NaIn₂GaF₆ (Fm3̄m), Pb incorporated on the Ga sublattice, 1 out of 4 by HSE06 -> calculated widest gap near the Fermi level 3.196 eV, calculated gap between filled and empty levels 0.000 eV, net spin moment of the cell 1 μB, largest spin moment on one atom 0.095 μB
Sn3PtS7Te (R3m), neutral Sn vacancy, 24-atom cell by HSE06 -> calculated widest gap near the Fermi level 0.900 eV, calculated gap between filled and empty levels 0.900 eV
Al4CN2O (I-42m), Si substituting for C, 1 in 5 by HSE06 -> calculated widest gap near the Fermi level 2.057 eV, calculated gap between filled and empty levels 2.057 eV
InS (Pnnm), Ti incorporated on the In sublattice, with 6.25% titanium by LDA -> calculated widest gap near the Fermi level 0.353 eV, calculated gap between filled and empty levels 0.000 eV [measured: undoped InS (β, orthorhombic, Pnnm): band gap 2.07 eV (indirect)]
TlOCl, I incorporated on the Cl sublattice in a sheet, 1 out of 8 by HSE06 -> calculated widest gap near the Fermi level 2.193 eV, calculated gap between filled and empty levels 2.193 eV
B₃N₂P (C222), S incorporated on the N sublattice (site 3 of 3), 1 out of 8 by HSE06 -> calculated widest gap near the Fermi level 1.800 eV, calculated gap between filled and empty levels 0.000 eV
Ga4TeS3 (P3m1) by HSE06+D3(BJ) -> calculated widest gap near the Fermi level 1.030 eV, calculated gap between filled and empty levels 1.030 eV
Sr₃GeO₅ (P4̄3m) by mBJ -> calculated widest gap near the Fermi level 4.447 eV, calculated gap between filled and empty levels 4.447 eV
Sr₃HfGe₂O₉ (P3̄m1), P incorporated on the O sublattice (next to 1 Ge and 1 Hf), 1 out of 27 by HSE06 -> calculated widest gap near the Fermi level 1.873 eV, calculated gap between filled and empty levels 1.873 eV, net spin moment of the cell 1 μB, largest spin moment on one atom 0.383 μB
YVO₄ (I4₁/amd), Ba incorporated on the Y sublattice, 1 out of 6 by HSE06 -> calculated widest gap near the Fermi level 3.759 eV, calculated gap between filled and empty levels 0.000 eV, net spin moment of the cell 1 μB, largest spin moment on one atom 0.130 μB [measured: undoped YVO4 (zircon, I41/amd): band gap 3.8 eV (single crystal, optical absorption and reflectance)]
Ba₂BiTaO₆ (R3̄), Zn incorporated on the Ta sublattice, 1 out of 4 by HISS -> calculated widest gap near the Fermi level 2.704 eV, calculated gap between filled and empty levels 0.000 eV [measured: Ba2BiTaO6 (R-3): band gap 3.2 eV (film, 40 nm, optical absorption)]
calcium titanate-type MgAl₂O₄ by DSH -> calculated widest gap near the Fermi level 9.033 eV, calculated gap between filled and empty levels 9.033 eV